Calculated properties

DFT-r2SCAN predicts that AlPt5P (001) (P4/mmm) has a surface energy of 1.4 J/m2.
DFT-r2SCAN predicts that a niobium dopant on a tungsten site (Nb_W) in W2AuBiO8 (C2/c) has a room-temperature width of the acceptor's emission band of 0.58 eV.
DFT-HSE06 gives TaRhSr2O6 (P21/c) a calculated least direct gap of 3.15 eV.
DFT-PBE predicts that InRh2Ce (Fm-3m) has a volume of 19 Å³/atom.
r2SCAN+rVV10 predicts that SnBr4 (P21/c) has a volume of 35 Å³/atom. Experimentally, it has a volume of 38.96 Å³/atom (diffraction).
DFT-r2SCAN gives Hf4CS (001) (Pnma) a surface energy of 1.8 J/m2.
the RPA on formation and cohesion (on PBEsol's orbitals) gives rock-salt NiH a formation energy by the RPA of 0.07 eV per atom. In the lab, NiH (Fm-3m) shows a formation enthalpy of -4.4 kJ/mol.
r2SCAN+rVV10 predicts that PaC (Pmm2) has a volume of 18 Å³/atom.
DFT-HSE06 gives Tl2Cu2SiS4 (Ccce) a calculated band gap of 1.7 eV.
r2SCAN+rVV10 predicts that β-GaS (P63/mmc) has a density of 3.91 g/cm³, an energy above competing phases of -92 meV/atom and a cohesive energy of 3.83 eV/atom. In the lab, it shows a density of 3.86 g/cm³ (298 K).
r2SCAN+U gives Cr2ZnO7 (C2/c) a net moment of 0.0 μB/atom.
an optimally tuned hybrid (PBE-based, with a spin-orbit correction) gives Na2GeTeO6 (R3) a calculated excess of the least direct gap over the band gap, by the optimally tuned hybrid of 0.13 eV.